Computed values

- C10H6O6 (#15), at 1.5 GPa: HSE06+D3(BJ) calculated energy gap 3.32 eV
- WMo2S2Se4 (#8), under biaxial strain of -1.2% in the (001) plane: r2SCAN+D3(BJ) calculated energy gap 1.03 eV
- InGaTi5Sb7 (#160): r2SCAN meta-GGA calculated energy gap 0.00 eV
- rock-salt NbN: r2SCAN meta-GGA calculated energy gap 0.00 eV [measured: band gap 0 eV (a metal, no gap)]